With LDA (VWN), we obtain for HfTi₃Si₂Ge₂ (Pmmm, orthorhombic) a density of states within about 0.2 eV of the Fermi level of 0.583 states/eV per atom.
Calculations on NbMoCu₃Al₃ (Pm, monoclinic) with DFT-PBE yield a shortest distance from Cu to its first shell of neighbours of 2.571 Å and a longest distance from Cu to its first shell of neighbours of 2.937 Å.
When AuZn (Pm-3m) is measured, the bulk modulus is 131.5 GPa (single crystal, from measured elastic constants). With DFT-PBE, we obtain for B2 AuZn (Pm-3m) a bulk modulus of 117 GPa.
With DFT-PBEsol, we obtain for CdSc₂S₄ thiospinel (remark: doubtful) a mean electronic relative permittivity of 7.657 and a long-wavelength refractive index (mean over directions) of 2.767.
Calculations on CdHgSe₂ (P3m1, trigonal) (-0.75% uniaxial strain along [1-100]) with Stillinger-Weber (force field) (remark: without LO-TO splitting) yield a top optical phonon of 250 cm⁻¹.
With PET-OMAD-S (machine-learned potential), we obtain for Al₂TaSbO₈ (P2, monoclinic) a volume of 10.1 Å³ per atom.
As measured, LuCu2In (Fm-3m) has a = 6.509 Å (MnCu2Al type). With DFT-PBE, we obtain for Heusler LuCu₂In a density of 9.748 g/cm³, a mean distance to the nearest neighbour of 2.846 Å, a lattice constant a of 6.574 Å and a mean distance from the Lu site to its 8 nearest neighbours of 2.846 Å.
With PET-OMat-S (machine-learned potential), we obtain for Mg₄S₂SeTe (P3m1, trigonal) (remark: without LO-TO splitting) a top optical phonon of 372 cm⁻¹.